[PBE+D3(BJ)] CdSnO2 (P4mm): a-axis length = 3.935 Å, c = 4.352 Å, mass density = 6.483 g/cm3, ⟨d_NN⟩ = 2.207 Å
[DFT-LDA] O8 Ti1 Zr3 (Amm2, orthorhombic), under 12 GPa pressure: conduction-band effective mass = 1.13 m₀
[HSE06@PBE] Cd1 S1 Se1 Zn1 (P3m1, trigonal), (0001)-plane biaxial strain: +2.4%, cell clamped out of plane: calculated minimum direct energy gap = 1.879 eV; vs experiment: Cd0.5Zn0.5S0.5Se0.5 (wurtzite, P63mc): band gap 2.43 eV (film, 300 K, optical transmission)
[GGA-PBE] Cu6CTe (P-6m2): ΔH_f = 0.61 eV atom⁻¹
[MACE-MPA-0 (machine-learned potential)] yttrium orthoaluminate (R-3c, rhombohedral), +1% equibiaxial strain in (0001): E(ε) − E(0) = 3.034 meV/atom, half-trace of the in-plane stress tensor (compression negative) = 4.633 GPa
[r²SCAN+D3(BJ)] Mo3 S6 Se2 W1 (Cm, monoclinic): orientationally averaged effective hole mass (harmonic average) = 0.779 m₀
[GGA-PBE] MgCd2Zn5Se8 (P3m1): a-axis length = 4.143 Å, c = 27.34 Å, mass density = 4.934 g/cm3, ⟨d_NN⟩ = 2.516 Å
[vdW-DF-cx] Hf2 La1 Na1 O6 (Amm2, orthorhombic): cell volume per atom = 13.6 Å³/atom